KAu4In2 (I4/mcm): theory against experiment

Volume. Measurements give 22.45 Å³/atom (293 K, diffraction). Calculations give 22.96 Å³/atom with r2SCAN and 23.88 Å³/atom with PBE.